Calculated properties

| Compound | Space group | System | measured | Method | Calculated smallest direct gap [eV] |
|---|---|---|---|---|---|
| orthorhombic LaScO3 | Pnma | +1.6% biaxial strain in the (001) plane | unstrained LaScO3 (Pnma): band gap = 6.0 eV (onset of optical conductivity) | evGW0@PBEsol | 7.108 |